[WC] Mn2AuAl in Pmmm: net moment = 1.47 μB per atom
[PBE+D3(BJ)] InGaP2 in Pmn21, (110) face, slab thickness = 10.7 Å: calculated smallest direct gap = 1.337 eV [measured: bulk InGaP2 (alloy, F-43m): band gap = 1.9 eV (295 K)]